DFT results

crystal, space group, case, experiment, method, remark, volume [Å3/atom]
ordered HgS₀.₅Te₀.₂₅Se₀.₂₅, #115, -, -, PET-OMat-S (machine-learned potential), -, 30.3
In4P3As, Cm, -1% biaxial strain in the (010) plane, -, PET-OMAD-S (machine-learned potential), -, 25.7
TaVSe₅ (tantalum vanadium selenide), #6, external pressure of 2 GPa, -, PET-OMAD-S+D3(BJ) (machine-learned potential), doubtful: it relaxed to a cell whose proportions differ from the given one's by over 8%, 22.4
KInOSe, #25, +1.2% uniaxial strain parallel to [100], -, PBEsol, -, 25.7
Pd₂Ge (palladium germanide), #194, external pressure of 2.5 GPa, -, PET-OMat-S (machine-learned potential), -, 15.1
BeCd₂HgSe₄ (beryllium cadmium mercury selenide), #25, -, -, LDA, -, 24.4
4H-SiC, P63mc, -0.5% biaxial strain in the (0001) plane, unstrained SiC (R3m): volume = 10.36 Å³/atom (diffraction), PBEsol, -, 10.3
Ag₁₂Sn₃Sb (silver tin antimonide), #25, -, -, PBEsol, -, 18.3
ordered Hf₀.₅Zr₀.₅SiO₄, #119, -, -, PBEsol, -, 10.8
AuInCl₄ (gold indium chloride), #12, -, -, PBE+D3(BJ), -, 26.0
HfSiO4, I41md, -, HfSiO4 (I41/amd): volume = 10.73 Å³/atom (diffraction), r²SCAN, -, 10.1
hcp platinum, #194, -, Pt (Fm-3m): volume = 15.09 Å³/atom (diffraction), PBE, -, 15.7
nickel(II) oxide (NiO), #166, -, NiO (Fm-3m): volume = 9.12 Å³/atom (diffraction), PET-OMat-S (machine-learned potential), -, 9.4
PbSnSTe, #8, -, -, PBEsol, -, 28.1
Gd4CoGa12, Im-3m, -, -, PBE+U, -, 19.0
zinc-blende GaN, F-43m, -, GaN (P63mc): volume = 11.52 Å³/atom (diffraction), LDA, -, 11.5